| formula | space group | system | method | remark | result | lab value |
|---|---|---|---|---|---|---|
| CoMnVS4 | Cm | spins parallel | MS-PBEl | - | maximum local spin moment 1.544 μ_B | - |
| Na2NiSnO4 | P2/m | spins 120° spiral | hybrid DFT (HSE06) | - | maximum local spin moment 1.704 μ_B; relative energy E_rel (ferromagnetic start = 0) -2.108 meV per Ni atom | - |
| C6H8Cl6Cu2N4 | P-1 | - | rVV10 | not the ground state | maximum local spin moment 0.517 μ_B | - |
| orthorhombic NdGaO3 | - | (001)-plane biaxial strain: +1% | LAK | - | maximum local spin moment 2.731 μ_B | NdGaO3 (Pnma): ordered moment 1.1 μB (for Nd, roughly, below about 1 K, by neutron diffraction, on a powder) |
| ErTl3 | Pm-3m | - | DFT (r2SCAN) | - | maximum local spin moment 2.576 μ_B | - |
| Eu2CdAsSb | Cmc21 | - | hybrid DFT (HSE06) | - | maximum local spin moment 6.716 μ_B | - |
| Mn2GeCl6 | C2/m | AFM ↑↑↓↓ | OFR2 | - | maximum local spin moment 4.479 μ_B; relative total energy (ferromagnetic start = 0) -6.132 meV per Mn atom | - |
| BaCoSe2O8 | R-3 | ↑↑ spin arrangement | hybrid DFT (HSE06) | - | maximum local spin moment 2.728 μ_B | - |
| Ca2CrSbO6 | C2/m | ↑↑ spin arrangement | TM | - | maximum local spin moment 2.735 μ_B | Ca2CrSbO6 (P21/c): ordered moment 2.6 μB (for Cr, low-temperature neutron powder diffraction) |
| ScVTa2O8 | P2 | (001)-plane biaxial strain: +3% | DFT (r2SCAN) | - | maximum local spin moment 1.840 μ_B; E(ε) − E(0) 19.87 meV atom⁻¹; average in-plane stress (tensile positive) 9.271 GPa | - |
| CsYMnCl6 | P-31c | - | DD-r²SCANH | - | maximum local spin moment 4.644 μ_B | - |
| Mn2Mo3Pt2Ni3 | P4/mmm | (110)-plane biaxial strain: +1% | DFT (PBEsol) | doubtful: a reported test of magnetic order or of stability may not show what is said of it | maximum local spin moment 3.347 μ_B | - |
| V2Sn3Se10 | P-3m1 | P = 8 GPa | M06-SX | - | maximum local spin moment 1.472 μ_B | - |
| Co2CrGaO6 | R3 | (0001)-plane biaxial strain: +1.6% | DFT (PBEsol) | - | maximum local spin moment 2.557 μ_B; median energy of optical transitions 1.334 eV; E(ε) − E(0) 5.205 meV atom⁻¹; average in-plane stress (tensile positive) 6.032 GPa | - |
| CsMnBiCl6 | P312 | - | hybrid DFT (HSE06) | - | maximum local spin moment 4.560 μ_B | - |
| DyRbSe2 | R-3m | - | PBEsol+U+SOC | - | maximum local spin moment 4.852 μ_B; highest atom-resolved orbital moment mL in absolute value 1.110 μ_B | - |
| K2VBr6 | Fm-3m | alternating spin-up and spin-down (001) planes | DFT (PBEsol) | - | maximum local spin moment 1.026 μ_B; ΔE with respect to the FM-initialized state 44.11 meV per V atom | - |
| Ba3HfMn2O9 | P-3m1 | +1.5% [0001]/[11-20] shear strain | mBJ | - | maximum local spin moment 2.509 μ_B | - |
| Ba2CuFeO3S | P4/nmm | on the lattice of Sr2CuFeO3S | hybrid DFT (HSE06) | - | maximum local spin moment 4.121 μ_B | - |
| NiB2O4 | C2/c | AFM ↑↑↓↓ | DFT (r2SCAN) | - | maximum local spin moment 1.693 μ_B; relative energy E_rel (ferromagnetic start = 0) 0.328 meV per Ni atom | - |
| M-GdNbO4 | - | - | hybrid DFT (HSE06) | - | maximum local spin moment 6.843 μ_B | - |
| GdCuF6 | R-3m | - | MS-PBEl | - | maximum local spin moment 6.825 μ_B | - |
| CrZr2NbN4 | I-4m2 | alternating spin-up and spin-down (001) planes | hybrid DFT (HSE06) | - | maximum local spin moment 3.132 μ_B | - |
| CoPtBr6 | C2/m | alternating spin-up and spin-down (001) planes | DFT (r2SCAN) | - | maximum local spin moment 2.565 μ_B | - |
| Cu2CoO3 | Pmmn | - | hybrid DFT (HSE06) | doubtful | maximum local spin moment 2.694 μ_B | - |
| Rb2NaFeBr6 | Fm-3m | in the Cs2NaFeBr6 lattice | hybrid DFT (HSE06) | - | maximum local spin moment 4.038 μ_B | - |
| NpTeO5 | - | 2D sheet | PBEsol+U+D3(BJ) | - | maximum local spin moment 0.791 μ_B | - |
| MnZnGa4O8 | F-43m | +2% biaxial strain parallel to (111), zero out-of-plane strain | hybrid DFT (HSE06) | - | maximum local spin moment 4.544 μ_B | - |
| HfVF6 | Fm-3m | - | PBEsol+SOC | - | maximum local spin moment 2.633 μ_B; highest atom-resolved orbital moment mL in absolute value 0.055 μ_B | - |
| VSe2 | R3m | P = 0.5 GPa | HSE06+D3(BJ) | - | maximum local spin moment 1.269 μ_B | - |
| YV2O6 | P-31m | - | DFT (PBEsol) | - | maximum local spin moment 0.552 μ_B | - |
| Cs2NpBr6 | Fm-3m | - | PBEsol+U | not the ground state | maximum local spin moment 3.314 μ_B | - |